First-principles data

PBE predicts that an Al dopant on a Cd site (Al_Cd) in Sr2PbO4-type Cd2SnO4 (substituted fraction x = 1/8) has a lattice constant a of 5.565 Å, a lattice constant b of 10.08 Å, a lattice constant c of 3.240 Å, a mean distance from the doped site to its 6 nearest neighbours of 2.066 Å and a change in volume per atom of -1.763 %.
WC predicts that the (100) surface of TiW4 [C2/m] (12.9 Å film) (remark: doubtful: it includes the strain energy of another functional's geometry) has a surface energy of 3.63 J/m².
PBE predicts that WMo3S4Te4 [Pm] (remark: doubtful: the average over energy may be far from the value at the Fermi level itself, and can even change the other way) has a density of states within about 0.4 eV of the Fermi level of 0.358 states/eV per atom.
LDA predicts that chalcopyrite AgGaTe2 (remark: doubtful: it includes the strain energy of another functional's geometry) has a formation energy of -0.20 eV per atom. Experiment gives it a formation enthalpy of -140.2 kJ/mol.
PW91 predicts that MnBi2Se2Te2 [R-3m] has a magnetic moment of 0.71 μB per atom.
PBEsol predicts that the (11-20) surface plane of hexagonal NaNbSe2 [P6_3/mmc, #194] (d_slab = 7.0 Å) has an ionization energy of 3.48 eV.
RPBE gives the (10-10) surface plane of hexagonal Ti [P6/mmm, #191] (d_slab = 16.7 Å) a surface energy of 1.92 J/m². Experimentally, Ti (phase not stated) has a mean surface energy of 1.69 J/m² (at melting point).
PBE gives the (0001) surface plane of rhombohedral Ag [R-3m, #166] (d_slab = 21.0 Å) (remark: doubtful: it includes the strain energy of another functional's geometry) a surface energy of 0.72 J/m². In the lab, Ag (Fm-3m) shows a mean surface energy of 1.1 J/m².
HSE06 predicts that a freestanding sheet of hexagonal BN [P-6m2, #187] (layer count 4) (remark: doubtful) has an electron affinity of 0.93 eV. Experimentally, BN (cubic, F-43m) has an electron affinity of -0.3 eV.
PW91 gives the (110) surface plane of zircon-type BiVO4 (d_slab = 5.2 Å) an ionization energy of 7.65 eV.
WC gives the (010) surface plane of monoclinic Cu2InAlO4 [C2/m, #12] (d_slab = 4.6 Å) an electron affinity of 4.49 eV.
revPBE+D3 predicts that the (0001) surface plane of β-Si3N4 [P6_3/m, #176] (d_slab = 7.3 Å) has an electron affinity of 3.89 eV. Experimentally, Si3N4 (amorphous) has an electron affinity of 2.1 eV.
HSEsol gives a Bi dopant on a Se site (Bi_Se) (site 1 of 2) in epsilon-InSe (6.25% Bi-doped) a calculated widest gap near the Fermi level of 0.508 eV and a calculated gap between filled and empty levels of 0.000 eV. Measurements on undoped InSe (P-6m2) find a band gap of 1.31 eV (4 K, near-band-edge photoluminescence peak).
LDA predicts that a freestanding sheet of rhombohedral MoS2 (layer count 2) has a calculated smallest direct gap of 1.696 eV.
PBEsol gives a Si dopant on a P site (Si_P) in rock salt InP (substituted fraction x = 1/16) a lattice constant a of 5.467 Å, a mean distance from the doped site to its 6 nearest neighbours of 2.790 Å and a change in volume per atom of 0.620 %.
LDA gives the (10-10) surface plane of wurtzite BP (d_slab = 5.5 Å) an ionization energy of 5.62 eV.